Simulation summary

r2SCAN gives MoC2 [P6/mmm] (on the lattice of MoB2) an average nearest-neighbor distance ⟨dNN⟩ of 1.965 angstrom and a C-site bond length averaged over the 3 nearest neighbours of 1.743 angstrom. LDA predicts that BeTiSi [P63/mmc, No. 194] has an atomic volume of 12.1 Å³/atom. PET-OMAD-S (machine-learned potential) predicts that IrCuAl [F-43m, No. 216] has an atomic volume of 14.9 Å³/atom. r2SCAN predicts that InSe [Fm-3m, No. 225] (on the lattice of InTe) has a DOS near EF (about ±0.2 eV) of 0.596 states/eV per atom, a ⟨vF⟩ of 6.954 10⁵ m/s, a direction-averaged Drude plasma frequency of 5.450 eV and a mean ρ0 × λ over crystal directions of 12.52 10⁻¹⁶ Ω m². RPBE gives cuprite Cu2O (+1% biaxial strain in the (001) plane, other dimensions held) a hole effective mass mh* harmonically averaged over directions of 0.393 m0. In the lab, unstrained Cu2O (Pn-3m) shows a hole mass of 0.58 m_e (cyclotron resonance). PET-OMAD-S (machine-learned potential) gives MgGeS3 [R-3, No. 148] a bulk modulus B0 of 76 GPa. LDA gives ordered Mg0.5Zn0.5Se [P3m1, No. 156] an effective mass of electrons of 0.13 m0. PBEsol predicts that Zn2SSe [P3m1] has an atomic volume of 20.7 Å³/atom. PBEsol gives Ru2CuNi [P3m1, No. 156] an elastic stiffness coefficient c13 of 150.0 GPa, an elastic stiffness coefficient c33 of 409.3 GPa, an elastic stiffness coefficient c44 of 82.09 GPa, a direction-averaged Drude plasma frequency of 5.559 eV, an intraband plasma energy for polarisation parallel to the basal plane of 5.824 eV and a Drude plasma energy ħω_p along the c axis of 4.990 eV. PET-OMAD-S (machine-learned potential) gives ordered Ba0.75Ca0.25S [Pm-3m, No. 221] (remark: doubtful: the cell and its end members may not have kept one structure) an alloy formation enthalpy from the Fm-3m parent compounds CaS and BaS of 81.05 meV per atom. GFN1-xTB (tight binding) gives osbornite (TiN) (+1.6% uniaxial strain along [111]) (remark: without LO-TO splitting) a maximum zone-center phonon frequency (no LO-TO splitting) of 281 1/cm. GW (G₀W₀@LDA) predicts that rock-salt SrTe [Fm-3m, No. 225] has a computed electronic band gap of 2.74 eV. In the lab, it shows a smallest direct gap of 3.6 eV (optical spectroscopy).